Compound	Space group	System	Method	Remark	Result	measured
InTaN2	P3m1	-	MACE-MPA-0 (machine-learned potential)	doubtful: it relaxed to a cell whose proportions differ from the given one's by over 8%	E_form -0.3 eV atom⁻¹	-
otavite (CdCO3)	R-3c	-	r2SCAN	-	calculated VBM–CBM gap 3.4 eV	-
CaCP2	R-3m	-	PBEsol	-	V/N 26 Å^3/atom	-
rock salt scandium(III) nitride	-	+1.6% uniaxial deformation along [110]	PET-MAD-S 1.6 (machine-learned potential)	-	strain energy per atom 3.337 meV atom⁻¹; uniaxial normal stress (compression negative) 5.986 GPa	-
ordered W0.5Mo0.5Ge0.5Si0.5	P3m1	-	PET-MAD-S 1.6 (machine-learned potential)	-	E_form -0.1 eV atom⁻¹	-
CsCl-type CdLa	Pm-3m	-	PBEsol	-	V/N 29 Å^3/atom	volume = 29.89 Å³/atom (diffraction)
MgO	Fm-3m	-	r²SCAN+D4	-	calculated E_g (direct) 5.806 eV	band gap = 7.8 eV (direct)
rock salt barium monotelluride	-	-	TPSS	-	V/N 44 Å^3/atom	volume = 42.62 Å³/atom (diffraction)
cubic boron monophosphide	-	-	PBEsol on HSE06 bands+SOC	-	μ_n (directional avg., T = 300 K) 1398 cm²/(V s); orientation-averaged mobility of holes at room temperature 1015 cm²/(V s)	electron mobility = 120 cm²/(V s) (zincblende), hole mobility = 70 cm²/(V s) (sphalerite, 300 K, low-temperature form)
fluorite-type nickel disilicide	-	under +1.5% shear between [001] and [110]	PET-OMAD-S (machine-learned potential)	without LO-TO splitting	top zone-centre optical mode 322 1/cm	-
B2AsSb	P-4m2	-2.25% biaxial strain in the (001) plane, other dimensions held	PBEsol	-	average nearest-neighbor distance 2.106 Å; d_min(Sb–first shell) 2.199 Å; longest center-to-vertex distance in the Sb coordination polyhedron 2.199 Å	-
TaZrSi2	R-3m	-	SevenNet-0 (machine-learned potential)	doubtful: it relaxed to a cell whose proportions differ from the given one's by over 8%	E_form -0.5 eV atom⁻¹	-